When a sheet of MoS2 (+2% biaxial strain in its plane) is calculated with PBE (remark: without LO-TO splitting), the top optical phonon is 448 cm-1. We ran revPBE on MnAu2 (I4/mmm) (remark: without LO-TO splitting) and found that its top optical phonon is 173 cm-1. We ran AM05 on WC-type vanadium nitride (remark: without LO-TO splitting) and found that its top optical phonon is 616 cm-1. When Zn3HgS4 (P3m1) is calculated with PBEsol (remark: without LO-TO splitting), the top optical phonon is 338 cm-1. When In4O4TeSe (Cmmm) is calculated with SevenNet-l3i5 (machine-learned potential) (remark: without LO-TO splitting), the top optical phonon is 527 cm-1. We ran r2SCAN on Al2AsSb (P-4m2) (remark: without LO-TO splitting) and found that its top optical phonon is 364 cm-1. We ran PET-OMat-S (machine-learned potential) on PdSc2O3S (P-6m2) (remark: doubtful: it relaxed to a cell whose proportions differ from the given one's by over 8%; without LO-TO splitting) and found that its top optical phonon is 508 cm-1. When Cd3SeTe2 (P3m1) is calculated with Stillinger-Weber (force field) (remark: without LO-TO splitting), the top optical phonon is 237 cm-1. When MoAl (Cmmm) is calculated with MACE-MPA-0 (machine-learned potential) (remark: without LO-TO splitting), the top optical phonon is 280 cm-1. We ran PBE+D3(BJ) on SrSe2 (I4/mmm) (remark: without LO-TO splitting) and found that its top optical phonon is 254 cm-1. When L12 FePt3 (Pm-3m) is calculated with EAM (force field) (remark: not the ground state; without LO-TO splitting), the top optical phonon is 203 cm-1. We ran revPBE on zinc germanium nitride (ZnGeN2) (P3m1) (remark: without LO-TO splitting) and found that its top optical phonon is 726 cm-1. In the lab, ZnGeN2 (Pna21) shows a highest zone-centre phonon of 785.9 cm⁻¹ (single crystal, polarized micro-Raman). When MoWTe4 (P-6m2) is calculated with rev-vdW-DF2 (remark: without LO-TO splitting), the top optical phonon is 282 cm-1. We ran PBE on AlInSb2 (R3m) (0.5 GPa) (remark: without LO-TO splitting) and found that its top optical phonon is 302 cm-1. When B1 lithium chloride is calculated with PBEsol (remark: without LO-TO splitting), the top optical phonon is 209 cm-1. As measured, LiCl (Fm-3m) has a highest zone-centre phonon of 201 cm⁻¹ (film, far-infrared transmission). When CsCl-type rhodium aluminide is calculated with PBE (remark: without LO-TO splitting), the top optical phonon is 275 cm-1. When BiHg2Cl (R3m) is calculated with MACE-MPA-0 (machine-learned potential) (remark: without LO-TO splitting), the top optical phonon is 131 cm-1. We ran r2SCAN on barium monosilicide (BaSi) (Cmcm) (remark: without LO-TO splitting) and found that its top optical phonon is 328 cm-1. We ran PBE on ZrSiC2 (R3m) (+4.5% (0001) biaxial strain) (remark: without LO-TO splitting) and found that its top optical phonon is 729 cm-1. We ran vdW-DF-C09 on AlBNSb (P-6m2) (remark: without LO-TO splitting) and found that its top optical phonon is 916 cm-1. When CuCo4Ni3 (P-4m2) is calculated with MACE-MPA-0 (machine-learned potential) (remark: without LO-TO splitting), the top optical phonon is 256 cm-1. We ran PBEsol on GeSi5 (I-4m2) (at 4 GPa) (remark: without LO-TO splitting) and found that its top optical phonon is 518 cm-1. When Sn2CSi5 (Cmm2) is calculated with PET-OMAD-S (machine-learned potential) (remark: without LO-TO splitting), the top optical phonon is 584 cm-1. When zincblende aluminum arsenide (F-43m) (-1% (001) biaxial strain) is calculated with CHGNet 0.3.0 (machine-learned potential) (remark: without LO-TO splitting), the top optical phonon is 187 cm-1. As measured, unstrained AlAs (zinc blende, F-43m) has a highest zone-centre phonon of 363 cm⁻¹ (Raman).